Calculated properties

Q: What does HISS+SOC give for Cs2SrF4 (I4/mmm)?
A: The calculated band gap is 8.61 eV.

Task: estimate the LAK result for tetragonal ordered Mg0.25Hg0.75Te (I-42m, #121).
Answer: calculated band gap 0.40 eV

Task: estimate the DD-RSH-CAM result for RbTaSI3Cl (P1).
Answer: calculated band gap 2.85 eV

Q: What does DFT (r2SCAN) give for monoclinic Ni5PtCu4Ga2 (C2/m, #12)?
A: The calculated band gap is 0.00 eV.

Task: estimate the DFT (PBEsol) result for rhombohedral Au2Pd2SnSb (R3m, #160) (keeping the Au2In2SnSb lattice).
Answer: calculated band gap 0.00 eV

Task: estimate the TPSSh result for trigonal Pd3PtAg2S6 (P-3m1, #164).
Answer: calculated band gap 1.08 eV

Task: estimate the hybrid DFT (HSE06) result for cubic WMoPtAl (F-43m, #216) (keeping the WMoNiAl lattice).
Answer: calculated band gap 0.00 eV

Task: estimate the DFT (r2SCAN) result for tetragonal ZrRuIrIn (I-4m2, #119).
Answer: calculated band gap 0.00 eV

Task: estimate the rVV10 result for triclinic AuSeCl (P-1, #2).
Answer: calculated band gap 0.41 eV

Q: What does DD-r2SCANH give for monoclinic CsCl2 (C2/m, #12) (keeping the CsBr2 lattice)?
A: The calculated band gap is 5.82 eV.

Q: What does DFT (PBEsol) give for tetragonal Au2CdI4 (I-42m, #121) (keeping the Ag2CdI4 lattice)?
A: The calculated band gap is 0.76 eV.

Task: estimate the HISS result for tetragonal ZnSnSb2 (I-42d, #122) (-3% [110] uniaxial strain, lateral dimensions fixed).
Answer: calculated band gap 0.79 eV
In experiments on unstrained ZnSnSb2 (chalcopyrite, I-42d), the band gap is 0.4 eV (298 K).

Q: What does DFT-LDA give for tetragonal YInN2 (I41/amd, #141) (keeping the ScInN2 lattice)?
A: The calculated band gap is 1.92 eV.

Task: estimate the HISS result for Y2NiMg (P4/mmm).
Answer: calculated band gap 0.00 eV

Q: What does evGW@r2SCAN give for Sr2MgPbTe4 (P2/m)?
A: The calculated band gap is 2.91 eV.

Q: What does hybrid DFT (HSE06) give for monoclinic PbHfO3 (C2/m, #12)?
A: The calculated band gap is 3.20 eV.
As measured, PbHfO3 (perovskite, Pbam) has a band gap of 3.4 eV (optical measurement).

Task: estimate the SG4 result for tetragonal Hf4RhZn (P4/mmm, #123).
Answer: calculated band gap 0.00 eV

Task: estimate the hybrid DFT (HSE06) result for V6WGe (Pm-3).
Answer: calculated band gap 0.00 eV

Task: estimate the hybrid DFT (HSE06) result for TiCoRuCu (F-43m).
Answer: calculated band gap 0.00 eV

Q: What does hybrid DFT (HSE06) give for PbGaAlS4 (P4/nbm)?
A: The calculated band gap is 2.54 eV.

Q: What does QSGW give for rutile SnO2?
A: The calculated band gap is 3.93 eV.
Experiment gives SnO2 (P42/mnm) a band gap of 3.5 eV (approximate).

Task: estimate the N12-SX result for rhombohedral As2Se3 (R-3m, #166) (+3.6% equibiaxial strain in (0001)).
Answer: calculated band gap 0.52 eV
Measurements on unstrained As2Se3 (amorphous) find an optical gap of 1.75 eV (approximate).

Q: What does DFT (PBEsol) give for rhombohedral Au2Cu3 (R-3m, #166)?
A: The calculated band gap is 0.00 eV.

Task: estimate the DFT (PBEsol) result for PtAl7 (P2/m).
Answer: calculated band gap 0.00 eV

Task: estimate the hybrid DFT (HSE06) result for tetragonal ZnPd5Al4 (P4/mmm, #123).
Answer: calculated band gap 0.00 eV

Q: What does HSE06+D3(BJ) give for NSe2O (P-1) (at 0.5 GPa)?
A: The calculated band gap is 1.57 eV.

Task: estimate the DD-RSH-CAM result for cubic NO2 (Im-3, #204) (under an applied pressure of 3 GPa).
Answer: calculated band gap 7.36 eV

Q: What does TPSSh give for trigonal ordered Cs0.5Na0.5AgSe (P-3m1, #164)?
A: The calculated band gap is 0.88 eV.

Task: estimate the DSH result for tetragonal Ga3BP4 (P-4m2, #115).
Answer: calculated band gap 1.49 eV

Q: What does MS2 give for tetragonal Sr2In2O5 (P4/mmm, #123)?
A: The calculated band gap is 0.39 eV.

Q: What does hybrid DFT (HSE06) give for monoclinic MgCu2SnTe3Se (Cm, #8)?
A: The calculated band gap is 0.94 eV.

Q: What does RS-DDH give for orthorhombic Li2PbS3 (Imm2, #44) (keeping the Li2SnS3 lattice)?
A: The calculated band gap is 2.18 eV.